First-principles data

| formula | symmetry | functional | result | measured |
|---|---|---|---|---|
| Au1 Cd1 Cs2 Sb1 | P6$_3$/mmc | r²SCAN | formation energy -0.44 eV/atom | - |
| NaSn4(PO4)3 | R3c | r2SCAN+rVV10 | formation energy -2.10 eV/atom | - |
| I6 Li3 Lu1 | C2/m | HSE | theoretical band gap 3.18 eV | - |
| Li6 Sb1 Si1 | P4/mmm | anisotropic Eliashberg theory in PBEsol | superconducting temperature by anisotropic Eliashberg theory 0.0 K | - |
| RhGa2Al | P42/mnm | r²SCAN | density 6.54 g/cm³; energy above competing phases 121 meV/atom; cohesive energy 4.14 eV/atom; states at Fermi level 0.14 per eV per atom | - |
| Be3 Pd1 | Pm-3n | r²SCAN | formation energy -0.17 eV/atom | - |
| Cr1 Na1 Te2 | P-3m1 | HSE | theoretical least direct gap 1.46 eV | - |
| Be2 Ga2 La1 | I4/mmm | r²SCAN | resistivity at 300 K 17.7 μΩ cm | - |
| Nb1 Pb1 S2 | P6$_3$/mmc | r2SCAN+rVV10 | share of sunlight that a flat surface absorbs 52 %; plasmonic quality −ε1/ε2 at 633 nm 0.00; reflectance at 633 nm 38 %; transmittance of daylight through a film 10 nm thick 38 %; contrast of the reflectance between polarisations at 633 nm 17 points; ratio of the second-greatest to the greatest of the three principal plasma energies 1 | - |
| O4-LiCoO2 | P63mc | r²SCAN | volume 8.3 Å³/atom | LiCoO2 (R-3m): volume 8.04 Å³/atom (298 K, diffraction) |
| Au4 Cs6 H18 Pd1 | I4/mmm | r2SCAN+rVV10 | density 5.35 g/cm³; energy above competing phases 0 meV/atom; cohesive energy 2.56 eV/atom | - |
| In6MoO12 | R-3 | r²SCAN | electronic permittivity 5.20; lowest optical vibration at Γ 68 cm⁻¹; highest vibration at Γ, with the longitudinal shift 782 cm⁻¹ | - |
| H3 Pd1 Rb3 | P4/mmm | r2SCAN+rVV10 | magnetic moment 0.00 μB/atom | - |
| Cs1 O4 Sb2 Tl1 | C2 | r2SCAN+rVV10 | formation energy -1.43 eV/atom | - |
| TlInS2 | C2/c | r2SCAN+rVV10 | volume 27.0 Å³/atom | TlInS2 (P63/mmc): volume 23.63 Å³/atom (diffraction) |
| technetium trioxide | P4/nmm | PBEsol, harmonic | lowest optical phonon at Γ (negative if imaginary) by PBEsol 314 cm⁻¹; highest phonon at Γ without the LO shift by PBEsol 654 cm⁻¹; lowest phonon among the waves that double the cell (negative if imaginary) by PBEsol -27 cm⁻¹; most imaginary phonon (negative, or 0 if there is none) by PBEsol -27 cm⁻¹; top of the phonon spectrum by PBEsol 951 cm⁻¹ | - |
| Ga1 Pt1 Th1 | P-62m | GGA-PBEsol | magnetic moment 0.00 μB/atom | - |
| F1 Mg1 N1 Zn1 | R-3m | r²SCAN | density 4.70 g/cm³; energy above competing phases 87 meV/atom; cohesive energy 3.78 eV/atom | - |
| cubic magnesium peroxide | - | r2SCAN+rVV10 | formation energy -1.93 eV/atom | formation enthalpy -148.9 kcal/mol, or -2.152 eV/atom (298 K) |
| TeO2 | Fdd2 | r²SCAN | electronic permittivity by r2SCAN 4.40 | TeO2 (alpha, tetragonal paratellurite, P41212): electronic permittivity 5.38 (single crystal, along c, 300 K, FT-IR reflectance) |
| bismuth metasilicate | Cmcm | r²SCAN | density-of-states mass of the electrons 0.86 mₑ; electron mass in the lightest direction 0.38 mₑ; electron mass in the heaviest direction 4.72 mₑ; electrons' distance to the next band at their edge 1.03 eV; density-of-states mass of the holes 2.84 mₑ; hole mass in the lightest direction 0.71 mₑ | - |
| CsZnAs | P63/mmc | r²SCAN | electronic permittivity 8.40 | - |
| RhAsTe | P213 | r2SCAN+rVV10 | theoretical band gap 0.72 eV | - |
| Na1 Pd2 Si2 | I4/mmm | GGA-PBEsol | rise of pressure for each kelvin at fixed volume and 300 K by PBEsol 4.00 MPa/K | - |